In experiments on LiCl (Fm-3m), the volume is 17.00 Å³/atom (diffraction). DFT-PBEsol gives rock-salt lithium chloride (Fm-3m) an atomic volume of 16.2 A^3/atom.